Computed values

Crystal & Space group & lab value & Functional & Result \\
\hline
SiO2 (silica) & Pna21 & SiO2 (P42/mnm): optical gap 8.75 eV (single crystal, 290 K, optical absorption threshold) & DFT-HSE06 & calculated minimum vertical gap between the valence and conduction bands 7.62 eV \\
RbBeNbO4 & P31c & - & DFT-r2SCAN & calculated minimum vertical gap between the valence and conduction bands 5.11 eV \\
Cd3Te2Se & Cc & - & DFT-HSE06 & calculated minimum vertical gap between the valence and conduction bands 1.46 eV; calculated E_gap with SO coupling 1.22 eV \\
rhombohedral perovskite lanthanum aluminate & - & band gap 5.6 eV (single crystal, optical measurement) & DFT-HSE06 & calculated minimum vertical gap between the valence and conduction bands 5.37 eV \\
SrCdAsF & P4/nmm & - & DFT-HSE06 & calculated minimum vertical gap between the valence and conduction bands 1.71 eV; calculated E_gap with SO coupling 1.61 eV \\
NaMgZnAlS4 & P-42c & - & DFT-r2SCAN & calculated minimum vertical gap between the valence and conduction bands 3.41 eV \\
BeB12N2 & C2/c & - & DFT-HSE06 & calculated minimum vertical gap between the valence and conduction bands 3.32 eV \\
TeO3 & Cmcm & TeO3 (R-3c): band gap 3.1 eV (reanalysis of a published diffuse reflectance spectrum) & DFT-HSE06 & calculated minimum vertical gap between the valence and conduction bands 2.70 eV; calculated E_gap with SO coupling 2.70 eV \\
InGaAl2N4 & Pmn21 & - & DFT-HSE06 & calculated minimum vertical gap between the valence and conduction bands 3.37 eV \\
Cd9O2S7 & P-4m2 & - & DFT-HSE06 & calculated minimum vertical gap between the valence and conduction bands 1.30 eV; calculated E_gap with SO coupling 1.28 eV \\
Zr9O10 & Cm & - & DFT-HSE06 & calculated minimum vertical gap between the valence and conduction bands 0.69 eV \\
BeGeN2 & Pmc21 & band gap 4.9 eV (powder, diffuse reflectance) & DFT-r2SCAN & calculated minimum vertical gap between the valence and conduction bands 3.82 eV \\
WO3 (tungsten trioxide) & Pnma & WO3 (P21/c): smallest direct gap 3.5 eV (direct optical gap, photoelectrochemical) & DFT-HSE06 & calculated minimum vertical gap between the valence and conduction bands 3.60 eV \\
cubic potassium tantalate & - & smallest direct gap 4.15 eV (295 K, spectroscopic ellipsometry) & DFT-r2SCAN & calculated minimum vertical gap between the valence and conduction bands 3.26 eV \\
PdHf3O8 & Pnc2 & - & DFT-HSE06 & calculated minimum vertical gap between the valence and conduction bands 2.28 eV \\
cubic diamond (carbon) & - & smallest direct gap 7.3 eV (ultraviolet reflectance with Kramers-Kronig analysis) & DFT-HSE06 & calculated minimum vertical gap between the valence and conduction bands 6.99 eV \\